According to HSE06 hybrid DFT, magnesium indium selenide (MgIn2Se4) [I-42m, tetragonal] has a lattice constant a of 5.821 Å and a lattice constant c of 11.94 Å.
At the HSE06 hybrid DFT level, P_{O} (3-fold site) in M-gadolinium niobate (substituted fraction x = 1/16) (remark: doubtful) shows a computed widest gap near the Fermi level of 1.407 eV. Experiment gives undoped GdNbO4 (monoclinic fergusonite, C2/c) a band gap of 4.93 eV (powder, UV-vis diffuse reflectance).
At the r²SCAN+rVV10 level, Ir_{Si} in nickel orthosilicate (Ni2SiO4) [Fd-3m, cubic] (substituted fraction x = 1/4) shows a net spin moment of the cell of 15 μB and a largest spin moment on one atom of 1.617 μB.
According to r2SCAN meta-GGA, Li4V4Os4SnPb3 [P-43m, cubic] has a formation energy of 0.0 eV per atom.
According to PET-OMat-S (machine-learned potential), the (10-10) RbAgF2 surface [R-3m, rhombohedral] (slab thickness = 4.7 Å) has a surface energy of 0.3 J/m².
At the HSE06+D3 level, FeC6Sn2N6 [P-3, trigonal] shows a computed smallest direct gap of 4.980 eV and a hole mass (harmonic mean over directions) of 3.284 m_e.
At the GGA-PBEsol level, the (110) TiMnIrZn surface [F-43m, cubic] (slab thickness = 6.3 Å) (remark: doubtful) shows a surface energy of 2.1 J/m².
According to r2SCAN meta-GGA, neutral Vac_{Bi} (site 1 of 3) in Ba2YAg3Bi4 [P-4m2, tetragonal] (relative to the pure elements, supercell of 30 atoms) has a formation energy of 0.7 eV.
At the r²SCAN+D3(BJ)-ATM+SOC level, the (010) TaRh2 surface [Cmcm, orthorhombic] (slab thickness = 11.9 Å) shows a density of states within about 0.2 eV of the Fermi level of 0.705 states/eV per atom.
According to r2SCAN meta-GGA, Ir21Al2Cd [Immm, orthorhombic] has a volume of 14 Å³ per atom.
At the r2SCAN meta-GGA level, the (101) Hf5MnSb2 surface [I4/mcm, tetragonal] (slab thickness = 9.8 Å) shows a density of states within about 0.2 eV of the Fermi level of 0.761 states/eV per atom, a spin polarisation near the Fermi level of 9.07 % and a largest spin moment on one atom of 2.284 μB.
At the vdW-DF2 level, barium thioaluminate (BaAl2S4) [Cccm, orthorhombic] shows a volume of 27 Å³ per atom.
According to GGA-PBEsol, the (010) surface of Ti2VSi3 [Amm2] (3.7 Å film) has a density of states within about 0.2 eV of the Fermi level of 1.132 states/eV per atom.
At the DFT-LDA level, h-TiAl2 shows a density of states within about 0.4 eV of the Fermi level of 0.494 states/eV per atom.
At the HSE06 hybrid DFT level, neutral Cu_{Te} in Cu3VSe2Te2 [Cmm2, orthorhombic] (periodic cell with 32 atoms) (remark: doubtful) shows a computed widest gap near the Fermi level of 1.092 eV.
According to r2SCAN meta-GGA, the (11-20) Ta3C2 surface [R-3m, rhombohedral] (slab thickness = 9.4 Å) has a surface energy of 3.6 J/m².
At the HSE06 hybrid DFT level, SnGe [P21] shows a volume of 26 Å³ per atom.
According to MACE-MPA-0 (machine-learned potential), ordered Zn0.125Cd0.875S [Cm, monoclinic] has a volume of 25 Å³ per atom.
At the r²SCAN+SOC level, SnPtS2Te2 [Imm2, orthorhombic] shows a density of states within about 0.4 eV of the Fermi level of 0.178 states/eV per atom.
According to r2SCAN meta-GGA, Ru substituting for Cu (site 1 of 3) in Cu2C3S3 [P-1] (1 in 8) has a lattice constant a of 3.914 Å, a lattice constant b of 8.200 Å, a lattice constant c of 8.450 Å, a mean distance from the doped site to its 4 nearest neighbours of 2.269 Å and a change in volume per atom of 1.345 %.
At the TM level, ordered Mg0.75Cd0.25S [P-43m, cubic] shows a volume of 23 Å³ per atom.
According to r2SCAN meta-GGA, the (11-20) surface of KCuTe [P-6m2] (11.0 Å film) has a surface energy of 0.4 J/m².
At the r²SCAN+D3(BJ) level, Al3GaGe4Se4 [Pm] shows a volume of 24 Å³ per atom.
At the GGA-PBEsol level, Fe_{Ni} in Sc2MnNi2 [C2/m, monoclinic] (substituted fraction x = 1/12) shows a substitution energy of 0.5 eV.